Computed values

- Fe₂IrRh₃Pt₃ (space group Cm), +1% equibiaxial strain in (010): HSE06 (remark: not the ground state) calculated band gap E_g 0.0 eV
- ZrNi₂Si₂ (space group I4/mmm): r2SCAN V/N 14 Å³/atom [expt.: volume 13.61 Å³/atom (diffraction)]
- Cs2Cu2Cd2Se3S (space group Cm), +0.75% uniaxial strain along [100]: PBEsol V/N 28 Å³/atom
- MgBi₂O₆ (space group P4₂/mnm), +2% equibiaxial strain in (001): r2SCAN+rVV10 strain energy 6.425 meV per atom, ⟨σ_∥⟩ (tension positive) 4.297 GPa
- CaCdO2 (space group P4/nmm): PBEsol calculated E_g^dir 1.680 eV [expt.: Cd0.5Ca0.5O (alloy, Fm-3m): optical gap 2.83 eV]
- InPbTe₂ (space group P4/mmm), constrained to the InGeTe₂ lattice: r2SCAN mean nearest-neighbor separation 3.052 angstrom, ⟨d⟩ from the Pb site to its 6 NNs 3.053 angstrom
- Sr2PbO4 (space group I4/mmm): revTPSS electron effective mass m* 0.38 m_e
- C₃H₉Br₂IS (space group C2/c): AM05 calculated E_g^dir 2.380 eV
- Hg₂GeS₄ (space group I4̄2m): r2SCAN (remark: doubtful) direction-averaged hole mass m_h (harmonic mean) 0.934 m_e
- LaMnSbO6 (space group P312), at 3 GPa: PET-OMat-S (machine-learned potential) V/N 13 Å³/atom
- Cs₃Rb₂CuBiSb (space group R3m): PBE0 calculated E_g^dir 2.105 eV
- BeZn₃TeS₃ (space group Ima2): r2SCAN D_calc 4.390 g/cm3, mean nearest-neighbor separation 2.269 angstrom, cell parameter a 7.705 angstrom, lattice parameter b 7.742 angstrom, cell parameter along the c axis 10.88 angstrom
- ordered Ta₀.₆₂₅Nb₀.₃₇₅N (space group Amm2): TM N(E) within ~0.4 eV of E_F 0.180 states/eV per atom
- Ge₄SiC (space group P3m1): GFN1-xTB (tight binding) (remark: without LO-TO splitting) top zone-centre optical mode 480 1/cm
- Sc2CoSn (space group P4/mmm): PBEsol+DMFT maximum long-time d-shell magnetic moment in the paramagnetic phase 0.444 μB, largest instantaneous d-electron local moment 1.474 μB, quasiparticle mass enhancement 1.489
- BaSr2Hg4 (space group Immm): SevenNet-l3i5 (machine-learned potential) V/N 35 Å³/atom
- KNi2S2 (space group I4/mmm): LDA N(E) within ~0.2 eV of E_F 1.107 states/eV per atom
- LiCd₂GaS₄ (space group I4̄), +1.5% equibiaxial strain in (001): CHGNet 0.3.0 (machine-learned potential) strain energy 0.950 meV per atom, ⟨σ_∥⟩ (tension positive) 0.439 GPa
- Pt7Ni (space group Fm-3m), -3% uniaxial strain along [111], other dimensions held: optB86b-vdW net magnetic moment μ 0.2 Bohr magnetons per atom
- CuAl₂Se₄ (space group R3̄m): rev-vdW-DF2 formation energy from the elements -0.6 eV atom⁻¹
- LiLuO₂ (space group I4₁/amd): HSE06 calculated band gap E_g 5.9 eV
- Ta2W3Ni (space group C2), at 8 GPa: HSE06 V/N 16 Å³/atom
- Mn₆FeGaC₂ (space group Fm3̄m): vdW-DF-cx calculated band gap E_g 0.0 eV
- In₆NP₄As (space group P3m1): LDA (remark: doubtful: it includes the strain energy of another functional's geometry) formation energy from the elements -0.1 eV atom⁻¹
- Al2TeS4 (space group C2/m), +1.5% shear strain between [010] and [100]: r2SCAN+D3(BJ) electron effective mass m* 0.43 m_e
- CdHg3S4 (space group P-43m), +3% biaxial strain in the (110) plane: MACE-MPA-0+D3(BJ) (machine-learned potential) V/N 27 Å³/atom
- ordered In₀.₅Sc₀.₅N (space group P3̄m1), constrained to the GaScN₂ lattice: rev-vdW-DF2 single-crystal elastic constant C13 164.7 GPa, single-crystal elastic constant C33 505.6 GPa, single-crystal elastic constant C44 108.3 GPa, Poisson's ratio (Hill) 0.425
- Ag₂SiS₃ (space group Cc), constrained to the Ag₂GeS₃ lattice: PBEsol calculated E_g^dir 1.027 eV
- MgPb₃Sn₂Te₆ (space group P3m1): r2SCAN incompressibility 44 GPa
- Nb₂W₃ (space group R3̄m): PET-OMAD-S (machine-learned potential) lowest optical-branch frequency at the BZ center (negative for an imaginary mode) 146.6 1/cm
- PbGe11 (space group C222): GFN1-xTB (tight binding) V/N 26 Å³/atom
- SrAu₅Zn (space group I4̄m2): PBEsol (remark: doubtful: the k-mesh, or the interpolation on it, may be too coarse) N(E) within ~0.2 eV of E_F 0.394 states/eV per atom